Computed values

According to PBEsol, BaB2HfO6 [R-3] (+2% uniaxial strain along [11-20]) has a cell volume per atom of 12.9 A^3/atom. In the lab, unstrained BaB2HfO6 (R3c) shows a volume of 13.00 Å³/atom (295 K, diffraction). At the LDA level, 1T-SnSe2 [P-3m1] (+4.5% uniaxial strain along [11-20]) shows a cell volume per atom of 24.8 A^3/atom. In the lab, unstrained SnSe2 (P-3m1) shows a volume of 25.73 Å³/atom (diffraction).